First-principles data

Task: estimate the PET-OMat-S (machine-learned potential) result for C₂GePb₃ (#156) (remark: without LO-TO splitting).
Answer: highest Γ-point phonon frequency 440 1/cm

Task: estimate the PBEsol result for lead strontium zirconium oxide (PbSrZr₂O₆) (#225).
Answer: density 6.729 g/cm^3, nearest-neighbor distance averaged over all atoms 2.239 Å, lattice parameter a 8.271 Å and average nearest-neighbor distance at the 6-coordinate Zr site 2.068 Å

Task: estimate the PET-OMat-S (machine-learned potential) result for rutile FeF2 (P42/mnm).
Answer: volume 12.8 Å3/atom
Measurements on FeF2 (P42/mnm) find a volume of 12.16 Å³/atom (diffraction).

Task: estimate the PBE result for ordered Na₀.₂₅Rb₀.₇₅H (#47).
Answer: electron band mass 0.49 m₀

Task: estimate the PBE result for calcium mercury germanide (Ca₂Hg₃Ge) (#166).
Answer: heat of formation -0.30 eV per atom

Task: estimate the rev-vdW-DF2 result for ordered GeS₀.₂₅Se₀.₇₅ (#6) (biaxial ε∥ = -3%, (001) plane).
Answer: distance from germanium to the furthest atom in its first coordination sphere 2.616 Å and strain component in the direction normal to (001) 0.869 %

Q: What does PBEsol give for ζ′-Au₅Sn (biaxial ε∥ = -0.8%, (101̄0) plane)?
A: The calculated E_gap is 0.00 eV.
When unstrained Au5Sn (R32) is measured, the band gap is 0 eV (a metal, no gap).

Task: estimate the PBEsol result for Ga2AlN3 (P3m1) (-1% uniaxial strain along [11-20]).
Answer: calculated direct gap Eg,dir 2.309 eV
Experimentally, Ga2AlN3 (alloy, P63mc) has a band gap of 4.09 eV (film, photoluminescence peak).

Task: estimate the SevenNet-l3i5 (machine-learned potential) result for ordered Cd₀.₄Mg₀.₆Se₀.₄Te₀.₆ (#8).
Answer: volume 32.3 Å3/atom

Q: What does r²SCAN give for platinum silicide (PtSi) (#186)?
A: The heat of formation is -0.42 eV per atom.
Measurements on PtSi (Pnma) find a formation enthalpy of -120 kJ/mol (298.15 K).

Task: estimate the LDA result for ordered Na₀.₅Li₀.₅YS₂ (#8).
Answer: hole effective mass (harmonic mean over directions) 0.495 m₀

Task: estimate the PET-OMAD-S (machine-learned potential) result for rubidium selenide (Rb₂Se) (#194) (under 0.5 GPa pressure).
Answer: volume 33.8 Å3/atom
Measurements on Rb2Se (Fm-3m) at ambient pressure find a volume of 42.97 Å³/atom (diffraction).